DFT (PBEsol) predicts that the (100) surface of CrTaO4 [Pmn21] (6.1 Å film) has a calculated band gap of 0.4 eV. As measured, bulk CrTaO4 (alloy, P42/mnm) has a band gap of 2.82 eV (UV-vis diffuse reflectance).
DFT-LDA predicts that the (10-10) ZnO surface (film thickness 5.6 Å) has a calculated smallest direct gap of 1.533 eV. Experimentally, bulk ZnO (P63mc) has a band gap of 3.24 eV (powder, diffuse reflectance).
r2SCAN meta-GGA gives the (110) surface of zinc-blende CdSe [F-43m] (11.0 Å film) an electron affinity of 4.3 eV. Experiment gives CdSe (P63mc) an electron affinity of 4.87 eV (photoemission ionisation energy minus band gap).
HSE06@PBE gives Sr2CaTeO6 [P21/c] a calculated widest gap near the Fermi level of 5.242 eV and a calculated gap between filled and empty levels of 5.242 eV. As measured, it has a band gap of 3.75 eV (monoclinic double perovskite, ceramic, UV-vis diffuse reflectance).
WC predicts that the (010) InGa3As3Sb surface [No. 8] (film thickness 10.4 Å) (remark: doubtful: it includes the strain energy of another functional's geometry) has a surface energy of 0.6 J/m².
r2SCAN meta-GGA predicts that the In_Hg defect (next to 4 Te) in Cd3Hg2Se2Te3 [No. 8] (sublattice concentration 1/6) has a lattice constant a of 7.914 Å, a lattice constant b of 4.559 Å, a lattice constant c of 18.56 Å, a mean distance from the doped site to its 4 nearest neighbours of 2.816 Å and a change in volume per atom of 0.875 %.
PET-OMat-S+D3(BJ) (machine-learned potential) gives Li3PSe2S2 [No. 42] a bulk modulus of 35 GPa.
PBE+U predicts that a nanosheet of MnOF [No. 62] (number of layers: 1) has a net magnetic moment of 1.3 μB per atom.
r2SCAN meta-GGA predicts that the (010) ZrTiSi4 surface [No. 59] (film thickness 7.2 Å) (remark: doubtful: it includes the strain energy of another functional's geometry) has a surface energy of 1.6 J/m².
AM05 predicts that Sr substituting for Na (site 2 of 2) in Na2AlInSi4O12 [C2] (1 in 4) (remark: doubtful: it includes the strain energy of another functional's geometry) has a substitution energy of -0.1 eV.
DFT (PBE) predicts that the (11-20) surface of TiMoN2 [P63/mmc] (4.3 Å film) has a work function of 3.7 eV.
r²SCAN+rVV10 predicts that a neutral Fe interstitial in KFe2S3 [Cmcm] (24-atom cell, from the pure elements) (remark: doubtful: it includes the strain energy of another functional's geometry) has a formation energy of 0.7 eV.
rev-vdW-DF2 gives a nanosheet of MgPbO2 [No. 99] (2 monolayers) (remark: doubtful) a hole mass (harmonic mean over directions) of 0.821 m_e.
optB88-vdW predicts that the (100) WAl2 surface [No. 65] (film thickness 3.7 Å) (remark: doubtful: it includes the strain energy of another functional's geometry) has a surface energy of 1.8 J/m².
PBE+D3(BJ) gives InGaSeTe [R3m] a lattice constant a of 4.059 Å, a lattice constant c of 24.85 Å, a density of 5.494 g/cm³, a mean distance to the nearest neighbour of 2.646 Å and a mean spacing of the layers of 8.283 Å.
DFT (PBE) predicts that Pd2Au3Sb2Si3 [P2/m] has a density of states within about 0.4 eV of the Fermi level of 0.351 states/eV per atom.
DFT-LDA predicts that a neutral O vacancy (site 4 of 4) in Mg4CdCuO6 [P2/m] (24-atom cell) (remark: doubtful) has a net spin moment of the cell of 0.001 μB.
MACE-MPA-0 (machine-learned potential) gives the neutral Mo_i defect in MoPAs [No. 8] (supercell size: 36 atoms, reference: pure elements) a formation energy of 1.9 eV.
PET-OMat-S (machine-learned potential) predicts that the (001) MnTe2 surface [No. 205] (film thickness 9.6 Å) has a surface energy of 0.5 J/m².
DFT (PBEsol) gives In substituting for Ga (site 1 of 4) in Ga6AsSb5 [Pmm2] (1 in 12) a lattice constant a of 4.295 Å, a lattice constant b of 12.93 Å, a lattice constant c of 6.057 Å, a mean distance from the doped site to its 4 nearest neighbours of 2.778 Å and a change in volume per atom of 1.709 %.
HSE06@PBE gives a nanosheet of Ge4SSe3 [No. 26] (2 monolayers) (remark: doubtful) an ionization potential of 4.9 eV.
DFT (PBEsol) gives Fe2GeS2Se [No. 7] a mean electron effective mass of 1.09 electron masses.
DFT (PBEsol) gives the (110) BaCa surface [No. 221] (film thickness 19.6 Å) a work function of 2.5 eV.
DFT (PBEsol) gives Al3BiO6 [No. 146] a mean electronic relative permittivity of 4.814, a long-wavelength refractive index (mean over directions) of 2.194 and a birefringence (extraordinary less ordinary index) of 0.005.